First-principles data

Task: estimate the HSE06@PBE result for SiO2 [#15].
Answer: computed band gap 7.41 eV
Experiment gives SiO2 (P3221) an optical gap of 8.5 eV (the onset of absorption, not the exciton's peak, at 80 K, by optical absorption, on a single crystal).

Task: estimate the B3LYP result for Zr2ScKO6 [#38].
Answer: computed band gap 5.35 eV

Q: What does optB88-vdW give for AlIn2As2Sb [#44] ((010) in-plane biaxial strain of -2.4%)?
A: The computed band gap is 0.00 eV.

Q: What does HSE06 hybrid DFT give for Cu2ClBr [#156]?
A: The computed band gap is 2.18 eV.